Calculations on Pb5S2Se3 [#166] (+1.5% uniaxial strain parallel to [11-20]) with LDA yield a strain-induced change in total energy of 1.219 meV per atom and a uniaxial stress (tension positive) of 1.003 GPa.

Calculations on Ga5Al3N8 [Cm] (Cm order with 58% unlike pairs) with GGA-PBEsol yield a computed bandgap energy of 2.71 eV.

With PBE+U, we obtain for Zn2SeTe [#156] a computed direct band gap of 0.648 eV. Measurements on ZnSe0.5Te0.5 (alloy, F-43m) find a band gap of 2.3 eV.

Calculations on ZrHfCl6 [#149] (at 1.5 GPa) with PBE+D3(BJ) yield a density of states N(E) averaged over approximately EF ± 0.2 eV of 0.784 states/eV per atom.

With MS2, we obtain for wurtzite GaSb a cell volume per atom of 28.5 Å3/atom.

With HSE06@PBE, we obtain for a nanosheet of MoWO6 (+0.8% in-plane biaxial strain) (remark: doubtful) an ionization energy of 9.31 eV.

Calculations on NaCl-type BaS (biaxial ε∥ = +1%, (001) plane) with GGA-PBEsol yield a mh* (harmonic average over directions) of 0.525 m_e, a strain-induced change in total energy of 2.146 meV per atom and an average in-plane normal stress (+ tensile, − compressive) of 1.083 GPa.

Calculations on PbZnO2 [P4mm] with HSE03 yield a computed direct band gap of 3.005 eV.

With AM05, we obtain for TaCo2Al [P4/mmm] a cell volume per atom of 12.5 Å3/atom.

With EAM (force field), we obtain for B2 CoFe a cell volume per atom of 11.4 Å3/atom. Experiment gives it a volume of 11.66 Å³/atom (diffraction).

With vdW-DF, we obtain for a nanosheet of VTe2 an average in-plane Young's modulus of the sheet of 7.21 N/m and a maximum atom-resolved spin moment of 1.572 μB.

With r²SCAN, we obtain for Hf2CTa [Imm2] a cell volume per atom of 16.6 Å3/atom.

Calculations on AlHf4N3 [#194] (biaxial ε∥ = +1.5%, (0001) plane) with PW91 yield a density of states N(E) averaged over approximately EF ± 0.4 eV of 0.249 states/eV per atom.

Calculations on S [#152] with revPBE+D3 yield a cell volume per atom of 26.1 Å3/atom. Experiment gives S (Fddd) a volume of 25.32 Å³/atom (diffraction).

With GGA-PBEsol, we obtain for Ba2FeVO6 [Pmm2] (-3% biaxial strain in the (100) plane) a net spin moment of 0.36 μB per atom.

With WC, we obtain for CuCoTi6 [#187] (remark: doubtful: it includes the strain energy of another functional's geometry) an E_f of -0.01 eV atom⁻¹.

With PET-OMat-S (machine-learned potential), we obtain for B1 CdO a bulk modulus of 122 GPa. As measured, it has a bulk modulus of 148 GPa (halite, static compression).

With PBEsol+D3, we obtain for Ca2ZnO2Cl2 [I4/mmm] (at 5 GPa) a me* of 0.71 m_e.

With r²SCAN, we obtain for PdPtSi2 [#6] a Pd-site bond length averaged over the 10 nearest neighbours of 2.672 Å.

Calculations on GeS2 [Ibam] (on the lattice of SiS2) with r2SCAN+D3(BJ) yield a computed direct band gap of 2.363 eV.

Calculations on alpha-WO3 [#130] (under uniaxial strain of +3% in the [110] direction, other dimensions fixed) with GGA-PBEsol (remark: doubtful) yield a me* of 0.24 m_e. In the lab, unstrained WO3 (P21/c) shows an electron mass of 0.9 m_e (298 K, approximate value).

With r²SCAN, we obtain for Mn2CsF6 [#227] a maximum atom-resolved spin moment of 4.240 μB.

Calculations on NbTiO4 [#119] with GGA-PBEsol yield a cell volume per atom of 12.1 Å3/atom.

With GGA-PBE, we obtain for NaAg7O4 [R-3m] a me* of 2.47 m_e.

With GGA-PBE, we obtain for VMoC [P3m1] (-1% biaxial strain in the (11-20) plane) a strain perpendicular to the (11-20) plane of 0.539 %.

Calculations on In2Sb2SeTe5 [#8] with GGA-PBEsol yield an E_f of -0.20 eV atom⁻¹.

Calculations on TiPS3 [#148] with HSE (remark: doubtful: a missing or small moment may come from starting with too little spin, or none) yield a net spin moment of 0.00 μB per atom.

With PET-MAD-S 1.6 (machine-learned potential), we obtain for VTiSi4 [#38] (biaxial ε∥ = +3.6%, (001) plane) a strain-induced change in total energy of 37.52 meV per atom and an average in-plane normal stress (+ tensile, − compressive) of 11.66 GPa.

Calculations on In4CdMgO8 [#216] with SevenNet-l3i5 (machine-learned potential) yield an isotropic aggregate VP of 5.698 km s⁻¹, a polycrystalline shear wave velocity of 2.829 km s⁻¹ and a Debye characteristic temperature from elastic data of 392.8 K.

With GGA-PBEsol, we obtain for Ru4GeSi3 [#146] (+1.2% uniaxial strain parallel to [0001]) a strain-induced change in total energy of 1.920 meV per atom and a uniaxial stress (tension positive) of 3.946 GPa.

Calculations on B2 MnPd [Pm-3m] (+0.5% biaxial strain in the (001) plane) with SevenNet-l3i5 (machine-learned potential) yield a strain-induced change in total energy of 0.007 meV per atom and an average in-plane normal stress (+ tensile, − compressive) of 0.027 GPa.

With MACE-MPA-0 (machine-learned potential), we obtain for Ni3Mn2Fe [#99] a cell volume per atom of 11.5 Å3/atom.